Simulation summary

| Compound | Symmetry | Method | Average volume per atom [Å³/atom] | expt. |
|---|---|---|---|---|
| Ba4In6O13 | Iba2 | DFT (r2SCAN) | 15.8 | volume = 15.51 Å³/atom (diffraction) |